{"compound": "ordered Hf₀.₅Zr₀.₅GeO₄", "space_group": "I4̄", "method": "AM05", "remark": "doubtful: it includes the strain energy of another functional's geometry", "formation energy per atom [eV/atom]": -2.58}
{"compound": "InB2AlN4", "space_group": "P-4m2", "method": "PET-OMat-S (machine-learned potential)", "formation energy per atom [eV/atom]": -0.49}
{"compound": "ω-Ti", "system": "(112̄0)-plane biaxial strain: +1.6%", "method": "r2SCAN meta-GGA", "remark": "without LO-TO splitting", "maximum zone-center phonon frequency (no LO-TO splitting) [cm-1]": 228}
{"compound": "CdI2-type HfS₂", "system": "(0001)-plane biaxial strain: -0.5%", "method": "PBE0", "calculated Eg (direct) [eV]": 3.393}
{"compound": "NaHS", "space_group": "P21/m", "method": "PET-MAD-S 1.6+D3(BJ) (machine-learned potential)", "mean atomic volume [Å3/atom]": 16.4}
{"compound": "Li2PtPdZn4", "space_group": "R-3m", "system": "-3% uniaxial strain along [11-20]", "method": "DFT (PBEsol)", "calculated Eg [eV]": 0.00}
{"compound": "Mg₃CdZn₂O₆", "space_group": "Cm", "system": "(001)-plane biaxial strain: +1%", "method": "LAK", "remark": "doubtful", "directionally averaged hole effective mass (harmonic mean) [m₀]": 1.129}
{"compound": "wurtzite CdTe", "space_group": "P63mc", "method": "DFT-LDA", "mean atomic volume [Å3/atom]": 33.1, "measured": "CdTe (F-43m): volume 34.01 Å³/atom (diffraction)"}
{"compound": "CsCl-type MgDy", "method": "MACE-MPA-0 (machine-learned potential)", "mean atomic volume [Å3/atom]": 27.3, "measured": "volume 27.13 Å³/atom (diffraction)"}
{"compound": "PtPdSe₂S₂", "system": "two-dimensional crystal, +1% uniaxial strain along the shortest lattice vector", "method": "r2SCAN meta-GGA", "remark": "doubtful", "VBM depth below vacuum [eV]": 5.92}
{"compound": "ThCoGa4", "space_group": "Cmcm", "system": "-1.5% uniaxial strain along [001]", "method": "r2SCAN meta-GGA", "a [Å]": 4.167, "cell length b [Å]": 15.66, "length of lattice vector c [Å]": 6.457, "density [g/cm³]": 8.986, "average nearest-neighbor distance [Å]": 2.546, "distance from gallium to the closest atom in its first coordination shell [Å]": 2.307}
{"compound": "TaNb₂VO₁₀", "space_group": "Pm", "system": "pressure: 8 GPa", "method": "DFT (PBEsol)", "largest O–ligand distance in the first coordination shell [Å]": 2.161, "relative volume change [%]": -4.167}
{"compound": "BiSb", "space_group": "F-43m", "method": "PBE+D3(BJ)", "mean atomic volume [Å3/atom]": 43.6}
{"compound": "ordered Sc₀.₅Al₀.₅N", "space_group": "P4/mmm", "system": "under biaxial strain of +2.4% in the (100) plane, other dimensions fixed", "method": "DFT (PBEsol)", "softest optical mode frequency at q = 0 (negative if unstable) [cm-1]": -67.58}
{"compound": "ordered PbSe₀.₅Te₀.₅", "space_group": "P3m1", "method": "DFT (PBE)", "remark": "without LO-TO splitting", "maximum zone-center phonon frequency (no LO-TO splitting) [cm-1]": 114}
{"compound": "ordered InSb₀.₇₅As₀.₂₅", "space_group": "P4̄3m", "method": "PET-MAD-S 1.6 (machine-learned potential)", "Vickers hardness (empirical model) [GPa]": 3.093, "longitudinal wave velocity of the polycrystalline aggregate [km s⁻¹]": 3.607, "S-wave velocity of the polycrystalline material [km s⁻¹]": 1.910, "θD from elastic constants [K]": 197.6}
{"compound": "CaMn₃V₄O₁₂", "space_group": "Cm", "method": "PBE+U", "mean atomic volume [Å3/atom]": 10.7}
{"compound": "Ni₇PbO₁₂", "space_group": "R3̄", "method": "PBE+U", "a [Å]": 10.34, "length of lattice vector c [Å]": 6.338}
{"compound": "Cd₂CaN₂", "space_group": "I4/mmm", "method": "MACE-MPA-0 (machine-learned potential)", "elastic stiffness constant C44 [GPa]": 1.70}
{"compound": "MgZn2S3", "space_group": "P3m1", "method": "DFT-LDA", "remark": "without LO-TO splitting", "maximum zone-center phonon frequency (no LO-TO splitting) [cm-1]": 390}
{"compound": "WVSe₂Te₂", "space_group": "P3m1", "system": "in the WMoSe₂Te₂ lattice", "method": "DFT-LDA", "total magnetic moment per atom [μ_B/atom]": 0.11}
{"compound": "CuPt-ordered In2PAs", "space_group": "R3m", "system": "-0.5% uniaxial strain along [0001]", "method": "DFT (PBE)", "calculated Eg [eV]": 0.00}
{"compound": "TiSiO₄", "space_group": "P3̄m1", "system": "pressure: 8 GPa", "method": "r2SCAN meta-GGA", "calculated Eg (direct) [eV]": 3.831}
{"compound": "FeCoPtNi", "space_group": "Pmmm", "system": "+1.5% biaxial strain in the (001) plane, other dimensions held", "method": "DFT (PBE)", "average nearest-neighbor distance [Å]": 2.622, "distance from nickel to the closest atom in its first coordination shell [Å]": 2.622, "largest Ni–ligand distance in the first coordination shell [Å]": 2.635}